* Zr4NO in I41md: r2SCAN meta-GGA lattice parameter a 7.645 Å, c-axis length 6.601 Å, theoretical density 6.799 g/cm³, average nearest-neighbor distance 2.241 Å
* Pb2HfNbO6 in P4/mmm: HSE12s+SOC (remark: doubtful) D(E) averaged from about 0.2 eV below to about 0.2 eV above EF 0.404 states/eV per atom
* In4SSe3Te2 in R3m: vdW-DF-cx (remark: doubtful: it includes the strain energy of another functional's geometry) formation energy -0.4 eV/atom
* Ta5Mo in Cmmm, pressure: 16 GPa: r2SCAN meta-GGA largest Mo–ligand distance in the first coordination shell 2.779 Å, volume change -6.487 %
* Li6AsP in P-6m2: DFT (PBEsol) average volume per atom 15 Å3/atom
* WCo5 in Cmmm: r2SCAN meta-GGA average volume per atom 11 Å3/atom
* PbGe2Cl6 in C2/m, -2% [100] uniaxial strain: HSE06 hybrid DFT computed E_gap 3.7 eV
* B1 yttrium nitride, +1.5% [001] uniaxial strain: MS2 average volume per atom 15 Å3/atom [lab value: unstrained YN (Fm-3m): volume 14.50 Å³/atom (diffraction)]
* Au2SnSb in P4/mmm, +1.6% [110] uniaxial strain, lateral dimensions fixed: r2SCAN meta-GGA computed E_gap 0.0 eV
* CaFeSb2O6 in R3: DFT (PBEsol) (remark: doubtful) bulk modulus K 77 GPa
* BaPdBiO6 in P312: SevenNet-0 (machine-learned potential) elastic tensor component C44 30.26 GPa, Poisson's ratio (Voigt–Reuss–Hill average) 0.335, longitudinal sound velocity vl (polycrystalline) 4.412 km/s, polycrystalline shear wave velocity 2.199 km/s, Debye characteristic temperature from elastic data 285.9 K
* FeIr2Al4 in P4/mmm: BEEF-vdW average volume per atom 15 Å3/atom
* tungsten in Fd-3m: MN12-SX computed E_gap 0.0 eV [lab value: W (Im-3m): band gap 0 eV (a metal, no gap)]
* Na2InBiI6 in R3: DFT (PBEsol) orientationally averaged effective hole mass (harmonic average) 0.362 m₀
* Al2TeO6 in P-31m, +3% (11-20) biaxial strain: HSE03 computed minimum direct band gap 3.015 eV
* bismuth indate in Pnma: r2SCAN meta-GGA lattice parameter a 6.046 Å, b 8.132 Å, c-axis length 5.611 Å, theoretical density 8.952 g/cm³, average nearest-neighbor distance 2.187 Å [lab value: a = 5.955, b = 8.386, c = 5.602 Å (diffraction, on the paper's own axes)]